DFT results

According to r2SCAN+rVV10, Mg8TcSn7Sb16 (space group P-4) has an atomic volume of 33.8 Å³ per atom.

According to r2SCAN, monoclinic BaCaTiO₄ (space group P2₁/c) has an atomic volume of 16.1 Å³ per atom.

According to r2SCAN, NaCa12Sn4SbTe18 (space group Cm) has an atomic volume of 32.6 Å³ per atom.

According to r2SCAN, Co2NiPt3 (space group P21/m) has an atomic volume of 13.3 Å³ per atom.

At the r2SCAN level, Ti7Ta5Pd16 (space group P4/mmm) shows an atomic volume of 15.7 Å³ per atom.

According to r2SCAN, orthorhombic LaY₂Al₃O₉ (space group Pnma) has an atomic volume of 10.5 Å³ per atom.

According to HSE06, trigonal Ra₂BaTe₃ (space group P-3m1) has an atomic volume of 46.1 Å³ per atom.

At the r2SCAN level, LiMg6Zn3Be3ScS14 (space group Pm) shows an atomic volume of 17.5 Å³ per atom.

According to r2SCAN, Sc2Zr5GeS14 (space group P-1) has an atomic volume of 23.6 Å³ per atom.

At the r2SCAN level, orthorhombic ScIr₃Ga₂ (space group Cmmm) shows an atomic volume of 14.7 Å³ per atom.

In experiments on GeS2 (I-42d), the volume is 22.88 Å³/atom (diffraction). According to r2SCAN+rVV10, tetragonal GeS₂ (space group P4₂/nmc) has an atomic volume of 22.8 Å³ per atom.

At the r2SCANh level, YbHf6O10N2 (space group P1) shows an atomic volume of 12.2 Å³ per atom.

At the r2SCAN level, orthorhombic Sc₅HfTaN₈ (space group Immm) shows an atomic volume of 12.0 Å³ per atom.

According to r2SCAN, rhombohedral Hg₄Hf₅N₄ (space group R-3m) has an atomic volume of 16.3 Å³ per atom.

According to r2SCAN, hexagonal Ni₁₈ZnGa₁₁Al₆ (space group P-62m) has an atomic volume of 13.8 Å³ per atom.

According to r2SCAN, ZrTi3Si4 (space group Pmmn) has an atomic volume of 15.5 Å³ per atom.

At the r2SCAN+rVV10 level, tetragonal NaCd₂GaTe₄ (space group I-42m) shows an atomic volume of 34.1 Å³ per atom.

According to r2SCAN, Mn2AlTe4 (space group Pnma) has an atomic volume of 28.6 Å³ per atom.

According to r2SCAN, Na2Zr6Ta3C6O6 (space group C2/m) has an atomic volume of 12.7 Å³ per atom.

According to r2SCAN, tetragonal TaW₂Mo₂ (space group P4/nmm) has an atomic volume of 16.1 Å³ per atom.

According to r2SCAN+D4, NbS₃-I (space group P-1) has an atomic volume of 19.4 Å³ per atom.

Experimentally, V2O5 (Pmmn) has a volume of 12.80 Å³/atom (292 K, diffraction). According to HSE06, V2O5 (space group Pnma) has an atomic volume of 15.3 Å³ per atom.

At the r2SCAN+rVV10 level, tetragonal NaBa₂La₂Zn₁₂ (space group I4/mmm) shows an atomic volume of 23.5 Å³ per atom.

At the r2SCAN level, ThAl4C4 (space group P-3m1) shows an atomic volume of 13.2 Å³ per atom.

According to r2SCAN, TiB3O6 (space group C2/c) has an atomic volume of 8.8 Å³ per atom.

According to r2SCAN, orthorhombic ordered Hf₀.₄Zr₀.₆Ge (space group Cmcm) has an atomic volume of 18.5 Å³ per atom.

According to HSE06+D3, tetragonal Ba(PF₆)₂ (space group P-4m2) has an atomic volume of 15.3 Å³ per atom.

At the r2SCAN level, triclinic Ca₇Y₅Os₄O₂₄ (space group P1) shows an atomic volume of 12.8 Å³ per atom.

According to r2SCAN+rVV10, monoclinic Cs₂GeSb₂ (space group C2/c) has an atomic volume of 41.6 Å³ per atom.

At the r2SCAN level, Pa2Ni8CuSi (space group Pmmm) shows an atomic volume of 13.3 Å³ per atom.

According to PBEsol, VPt4 (space group I4/m) has an atomic volume of 14.5 Å³ per atom.

According to r2SCAN, TaAg6Al2 (space group I4/mmm) has an atomic volume of 16.8 Å³ per atom.